First-principles data

We ran GLLB-SC on PdBrCl (Cc) ((1,1) superlattice) and found that its hole effective mass (harmonic mean over directions) is 1.912 mₑ.
When a two-dimensional crystal of BiAsSe<sub>2</sub>Te (bilayer, 180° twist, Te on top of Se) is calculated with DFT (r2SCAN) (remark: doubtful), the E<sub>vac</sub> − E<sub>VBM</sub> is 5.86 eV.
When ordered ZnTe<sub>0.25</sub>Se<sub>0.25</sub>S<sub>0.5</sub> (Pm) ((2,2) superlattice) is calculated with HSE06@PBE, the theoretical band gap E<sub>g</sub> is 1.86 eV.
When elemental antimony (Sb) (P6/mmm) is calculated with DFT (r2SCAN), the density of states within about 0.4 eV of the Fermi energy is 0.537 states/eV per atom.
We ran DFT-PBEsol on ZrSc<sub>2</sub>As<sub>2</sub>Se<sub>2</sub> (Pmmm) and found that its density of states within about 0.4 eV of the Fermi energy is 0.364 states/eV per atom.
When galena (lead sulphide) (Fm-3m) is calculated with PW91, the V/N is 27.0 Å³ per atom. Measurements on it find a volume of 25.98 Å³/atom (200 K, diffraction).
We ran PET-OMAD-S (machine-learned potential) on MoTiSiGe (P-6m2) ((2,2) superlattice) and found that its C44 is 152.8 GPa, its isotropic Poisson ratio (VRH) is 0.312, its longitudinal sound velocity v<sub>l</sub> (polycrystalline) is 5.870 km/s, its aggregate shear-wave velocity V<sub>S</sub> is 3.069 km/s and its Debye temperature from elastic wave velocities is 412.9 K.
We ran DFT-PBE on AuYGe (P6<sub>3</sub>mc) and found that its formation energy is -0.85 eV per atom.